At the r²SCAN level, RaSc₂F₈ in C2/m shows a r2SCAN gap without SOC of 6.10 eV. At the r²SCAN level, akimotoite (MgSiO₃) shows a r2SCAN gap without SOC of 7.10 eV. Experiment gives MgSiO3 (enstatite, Pbca) a band gap of 8.8 eV (300 K, normal-incidence specular reflectance). At the r²SCAN level, Sr₃In₂N₄ in C2/c shows a r2SCAN gap without SOC of 1.23 eV. According to r²SCAN, InAsS₃ in Cmc2₁ has a r2SCAN gap without SOC of 1.14 eV. According to r²SCAN, C₁₀H₈N₂ in P2₁/c has a r2SCAN gap without SOC of 3.30 eV. At the r²SCAN level, LuBi₃O₆ in R-3 shows a r2SCAN gap without SOC of 2.75 eV. At the r²SCAN level, CuNbS₃ in Pnma shows a r2SCAN gap without SOC of 0.51 eV. According to r²SCAN, CaF₂ in Pnma has a r2SCAN gap without SOC of 8.73 eV. Experiment gives CaF2 (Fm-3m) a band gap of 12.0 eV. At the r²SCAN level, C11H11F2NO3 in P21 shows a r2SCAN gap without SOC of 4.16 eV. According to r²SCAN, Li₃IBr₂ in Imm2 has a r2SCAN gap without SOC of 4.90 eV. At the r²SCAN level, C8H11N5 in P-1 shows a r2SCAN gap without SOC of 3.39 eV. At the r²SCAN level, CsTl₂AsCl₆ in R-3 shows a r2SCAN gap without SOC of 3.67 eV. At the r²SCAN level, RbAtBr₂ in R-3m shows a r2SCAN gap without SOC of 2.04 eV. According to r²SCAN, Rb₂HAsO₄·6H₂O in Cc has a r2SCAN gap without SOC of 4.98 eV. According to r²SCAN, C₂₂H₁₆Cd₂N₆O₈ in P-1 has a r2SCAN gap without SOC of 2.09 eV. At the r²SCAN level, Al₂O₃ in C2/m shows a r2SCAN gap without SOC of 4.89 eV. In experiments on Al2O3 (α, R-3c), the band gap is 8.7 eV (single crystal). According to r²SCAN, CsBr₂F in P4/mmm has a r2SCAN gap without SOC of 2.12 eV. According to r²SCAN, Na2Ga2GeO6 in C2/m has a r2SCAN gap without SOC of 4.07 eV. At the r²SCAN level, NaNbAs₂O₇ in P1 shows a r2SCAN gap without SOC of 3.44 eV. At the r²SCAN level, Bi12SnO20 in I23 shows a r2SCAN gap without SOC of 2.85 eV. When Bi12SnO20 (I23) is measured, the band gap is 2.86 eV (powder, 295 K, diffuse reflectance). At the r²SCAN level, ordered Cs₁.₅K₀.₅WS₄ in P-3m1 shows a r2SCAN gap without SOC of 2.44 eV. According to r²SCAN, KSn₃Cl₇ in C2/m has a r2SCAN gap without SOC of 2.63 eV. According to r²SCAN, C7H6K3N3O4PbS3 in P21/m has a r2SCAN gap without SOC of 4.06 eV. According to r²SCAN, CsCu₂IBrCl in P2₁/m has a r2SCAN gap without SOC of 2.43 eV. According to r²SCAN, C₁₂H₈Ag₂N₈O₆ in C2/c has a r2SCAN gap without SOC of 1.37 eV. At the r²SCAN level, Ba₂CdPoO₆ in Fm-3m shows a r2SCAN gap without SOC of 0.22 eV. At the r²SCAN level, C₃₂H₂₆O₈ in P-1 shows a r2SCAN gap without SOC of 1.84 eV. At the r²SCAN level, Pb2(BO3)Br in P321 shows a r2SCAN gap without SOC of 3.70 eV. When it is measured, the band gap is 3.33 eV (UV absorption edge). According to r²SCAN, ordered ZnTe₀.₅Se₀.₅ in Cm has a r2SCAN gap without SOC of 1.63 eV. As measured, ZnTe0.5Se0.5 (alloy, F-43m) has a band gap of 2.3 eV. At the r²SCAN level, C₈H₁₂N₆O₄ in P2₁/c shows a r2SCAN gap without SOC of 5.36 eV. According to r²SCAN, PtSnO4 in P2/m has a r2SCAN gap without SOC of 0.38 eV. At the r²SCAN level, KBaInF6 in P-31c shows a r2SCAN gap without SOC of 6.10 eV.